Simulation summary

Q: What does r2SCAN meta-GGA give for BeGaB3O7 in P63mc?
A: The volume is 8.1 A^3/atom.

Task: estimate the HSE06+D3 result for orthorhombic BeCl2 (beryllium dichloride) in Cmce.
Answer: volume 17.1 A^3/atom
When BeCl2 (Ibam) is measured, the volume is 22.58 Å³/atom (diffraction).